First-principles data

According to r2SCAN+rVV10, Ag3SeO3F3 [R3, rhombohedral] has a volume of 14.0 Å³ per atom.
According to PET-OMat-S (machine-learned potential), ZrTiSi [I4/mmm] has a lowest optical phonon at the zone centre (negative if imaginary) of 135.4 cm⁻¹.
According to PBEsol+DMFT, W3VS8 [P-6m2, hexagonal] has a largest lasting moment of a d shell in the paramagnet of 0.472 μB, a largest instantaneous moment of a d shell of 1.803 μB and a mass enhancement of the quasiparticles of 1.441.
According to DFT (r2SCAN), Cu3AsS4 [P-43m] (+2% biaxial strain in the (111) plane) has a volume of 18.6 Å³ per atom. Experiment gives unstrained Cu3AsS4 (Pmn21) a volume of 18.27 Å³/atom (diffraction).
According to SevenNet-0 (machine-learned potential), NbAu2Co [P4/mmm] (remark: doubtful: it relaxed to a cell whose proportions differ from the given one's by over 8%) has an energy of formation of 0.03 eV per atom.
At the DFT (r2SCAN) level, LaTiNO2 [I212121, orthorhombic] (under biaxial strain of +2% in the (001) plane) shows an energy relative to the unstrained cell of 11.45 meV/atom and a mean in-plane stress, positive in tension of 7.525 GPa.
At the DFT (PBEsol) level, NbIr2Co [P4/mmm, tetragonal] shows a volume of 13.7 Å³ per atom.
According to DFT (PBEsol), Co4AuGa5 [P4/mmm, tetragonal] has a reflectance at 589 nm of 50.51 %, a refractive index at 589 nm of 2.892, an extinction coefficient at 589 nm of 2.868, a refractive index at 193 nm of 2.157 and an extinction coefficient at 193 nm of 2.679.